ScInN2 in P4/mmm
functional: rSCAN
remark: doubtful
reciprocal of the direction-averaged inverse hole effective mass: 0.526 m0

MgCl2 in Pmma, sheet, 2 layers
functional: rev-vdW-DF2
CBM depth below vacuum: 3.3 eV

TiO2 in Cmmm, #65, bismuth substitutional on titanium (site 2 of 2), 1-in-8 doping, with +3% equibiaxial strain parallel to (110)
functional: LDA
remark: doubtful
substitutional energy: 6.9 eV

BaSrZrSnO6 in Pmmm
functional: PBEsol
average volume per atom: 14 A^3/atom

antifluorite Li2S in Fm-3m, (111) surface, 6.6 Å film
functional: r2SCAN
CBM depth below vacuum: 0.8 eV

rammelsbergite (NiAs2) in Pnnm, #58, (100) slab, 4.7 Å thick
functional: PBEsol
average nearest-neighbour interatomic distance: 2.243 Å
film thickness measured between the outermost atomic centers: 4.111 Å
shortest nearest-neighbor distance: 2.229 Å

WMo2ReS8, Nb substituting for Mo (site 2 of 2) in a sheet, 16.7% Nb
functional: PBE
geometric thickness (center to center of the outermost atoms): 3.225 Å
mean distance between the dopant and its 6 nearest neighbours: 2.455 Å
ΔA_atom/A_atom: -1.480 %

In2GaSb3(100) in Imm2, #44, 6.8 Å thick
functional: PBEsol
remark: doubtful: the gap is so narrow that the bands may be crossed or inverted
calculated minimum direct band gap: 0.518 eV

InGaN2 in Pmn21, #31
functional: LDA
average volume per atom: 13 A^3/atom

Ag2CO3 in P21/m, #11, neutral silver vacancy, vs. pure elements, 36 atoms/cell
functional: SevenNet-0 (machine-learned potential)
defect formation enthalpy ΔH_f: 0.1 eV

orthorhombic PtSi in Pnma, (001) surface, 12.0 Å film
functional: PBEsol
E_vac − E_F: 4.8 eV
observed: PtSi (Pnma): work function 4.97 eV

CdCl2 in R-3m, #166
functional: r2SCAN+D3(BJ)
heat of formation: -1.4 eV/atom
observed: formation enthalpy -389 kJ/mol (C19, 298 K)

YLuN2(110) in P4/mmm, #123, 7.1 Å thick
functional: HSE06
valence band maximum below the vacuum level: 3.7 eV

Sn2GeSi in P3m1, #156, antimony substitutional on silicon (next to 4 Sn), 1-in-8 replacement
functional: PBEsol
substitutional energy: 0.3 eV

Ba2TiMnSb4(100) in I-4m2, #119, 4.4 Å thick
functional: PBE
near-Fermi-level density of states (DOS, window half-width ≈ 0.2 eV): 0.507 states/eV per atom
spin polarization near E_F: -13.62 %
maximum atom-resolved spin moment: 3.556 Bohr magnetons

SnGeBi2Te5 in P1, #1
functional: PET-OMAD-S (machine-learned potential)
average volume per atom: 32 A^3/atom

CsTlClI in P4mm, #99
functional: PBE
bulk elastic modulus: 10 GPa

GaAlN2 in Pmn21, #31
functional: PBE+D3
calculated minimum direct band gap: 3.049 eV

Ge3Si in R3m
functional: r2SCAN
calculated energy band gap: 0.6 eV

Mo in Im-3m, #229
functional: optB86b-vdW
average volume per atom: 16 A^3/atom
observed: volume 15.58 Å³/atom (diffraction)

Fe2Co4Ni, slab model of the (100) surface, thickness: approx. 10 Å, indexing: ordered cell, substitution: Mn for outermost Co
functional: PBEsol
near-Fermi-level density of states (DOS, window half-width ≈ 0.2 eV): 1.192 states/eV per atom
spin polarization near E_F: -55.20 %
maximum atom-resolved spin moment: 3.404 Bohr magnetons

PtPdGeSi in Pmn21, Ga substituting for Ge, 25% Ga
functional: LAK
near-Fermi-level density of states (DOS, window half-width ≈ 0.4 eV): 0.233 states/eV per atom

half-Heusler DyPtBi
functional: r2SCAN
heat of formation: -1.0 eV/atom

Nb2VMoO6 in R3
functional: PBE
near-Fermi-level density of states (DOS, window half-width ≈ 0.4 eV): 0.409 states/eV per atom
spin polarization near E_F: -18.49 %
maximum atom-resolved spin moment: 1.714 Bohr magnetons

Sc2CO in P-6m2, #187, neutral scandium vacancy (next to 2 C and 3 O), simulation box of 32 atoms
functional: PBE
near-Fermi-level density of states (DOS, window half-width ≈ 0.4 eV): 0.322 states/eV per atom

SiGe in Pmma, In substituting for Si, 1 in 16
functional: r2SCAN
a-axis lattice constant: 3.952 Å
unit-cell edge length b: 3.947 Å
cell length c: 5.574 Å
mean distance between the dopant and its 4 nearest neighbours: 2.553 Å
ΔV/V (per-atom volumes): 1.890 %

orthorhombic tridymite (SiO2) in C2221, #20, gallium substitutional on silicon, 25% Ga doping
functional: PBEsol+D3
net spin magnetic moment per cell: 1 Bohr magnetons
maximum atom-resolved spin moment: 0.198 Bohr magnetons

TlGaS2 in P3m1, #156, two-dimensional structure, thickness of 2 layers
functional: PBEsol+D3
remark: doubtful
valence band maximum below the vacuum level: 6.4 eV

CdZn4Se5(11-20) in R3m, #160, 6.2 Å thick
functional: r2SCAN
valence band maximum below the vacuum level: 6.0 eV

Y2Sc2Si3 in P-6m2, Ge substituting for Si (8-fold site), 1 in 12
functional: PBEsol
a-axis lattice constant: 4.713 Å
cell length c: 8.968 Å
mean distance between the dopant and its 8 nearest neighbours: 2.916 Å
ΔV/V (per-atom volumes): 0.256 %

Pd3P2S8 in P-3m1, #164
functional: HSE06@PBE
calculated max. energy gap near E_F: 2.515 eV
calculated E_gap (HOMO-LUMO): 2.515 eV
observed: band gap 2.2 eV

ZrCuSiAs(100) in P4/nmm, #129, 5.5 Å thick
functional: PBEsol
E_vac − E_F: 4.6 eV